{"compound": "Mo4Se3", "space_group": "R-3m", "method": "r²SCAN", "remark": "doubtful: it includes the strain energy of another functional's geometry", "ΔE_f [eV/atom]": 0.10}
{"compound": "ZrTi2Pd", "space_group": "P4/mmm", "method": "EAM (force field)", "remark": "doubtful: it relaxed to a cell whose proportions differ from the given one's by over 8%", "shear modulus (VRH average) [GPa]": 27.33, "E_Hill [GPa]": 76.66, "stiffness matrix element C11 [GPa]": 135.9, "stiffness matrix element C12 [GPa]": 130.4, "stiffness matrix element C13 [GPa]": 125.5, "stiffness matrix element C33 [GPa]": 144.7}
{"compound": "Pb3BaSe4", "space_group": "Cmmm", "method": "GGA-PBEsol", "remark": "doubtful", "⟨ε_∞⟩": 14.50, "directionally averaged long-wavelength refractive index": 3.808}
{"compound": "V2Nb4C3", "space_group": "P31m", "method": "SevenNet-l3i5 (machine-learned potential)", "stiffness matrix element C44 [GPa]": 64.63, "ν_VRH": 0.335, "longitudinal wave velocity of the polycrystalline aggregate [km/s]": 6.301, "S-wave velocity of the polycrystalline material [km/s]": 3.142, "Debye temperature from elastic constants [K]": 442.4}
{"compound": "PdP2O6", "space_group": "Pmna", "system": "[100] axis strained by +3%, remaining dimensions unchanged", "method": "HSE", "remark": "without LO-TO splitting", "highest optical phonon frequency at Γ [cm^-1]": 1224}
{"compound": "HgMn2MgTe4", "space_group": "Pm", "method": "vdW-DF2", "remark": "not the ground state", "maximum local spin moment [μB]": 4.659}
{"compound": "Ag5Eu", "space_group": "F-43m", "method": "HSE", "net magnetic moment μ [μB per atom]": 1.25}
{"compound": "CrBaF6", "space_group": "R-3m", "system": "+1% biaxial strain parallel to (0001), zero out-of-plane strain", "method": "GGA-PBEsol", "remark": "without LO-TO splitting", "highest optical phonon frequency at Γ [cm^-1]": 597}
{"compound": "CsLuInF7", "space_group": "Amm2", "method": "r²SCAN", "ΔE_f [eV/atom]": -3.53}
{"compound": "V4CuRe3As4", "space_group": "I4mm", "method": "PET-MAD-S 1.6 (machine-learned potential)", "ΔE_f [eV/atom]": -0.08}
{"compound": "Al2BAs3", "space_group": "P3m1", "system": "-0.5% strain applied along the [0001] axis", "method": "r²SCAN", "volume [Å^3/atom]": 19.8}
{"compound": "wurtzite ZnSe", "space_group": "P63mc", "system": "+1% uniaxial strain along [11-20]", "measured": "unstrained ZnSe (F-43m): electronic permittivity = 6, refractive index = 2.61 (at 600 nm)", "method": "r²SCAN", "lowest optical-branch frequency at the BZ center (negative for an imaginary mode) [cm^-1]": 54.51, "⟨ε_∞⟩": 6.302, "directionally averaged long-wavelength refractive index": 2.510}
{"compound": "Ba2SrV2O8", "space_group": "R-3m", "method": "r²SCAN", "remark": "without LO-TO splitting", "highest optical phonon frequency at Γ [cm^-1]": 903}
{"compound": "Ge2SeTe", "space_group": "R3m", "method": "HSE", "calculated energy band gap [eV]": 0.45}
{"compound": "rhombohedral perovskite GaLaO3", "measured": "GaLaO3 (Pnma): static permittivity = 25 (single crystal)", "method": "AM05", "low-frequency dielectric constant": 36.6}
{"compound": "MoNbCSn", "space_group": "P-3m1", "method": "OFR2", "remark": "doubtful: it includes the strain energy of another functional's geometry", "ΔE_f [eV/atom]": -0.27}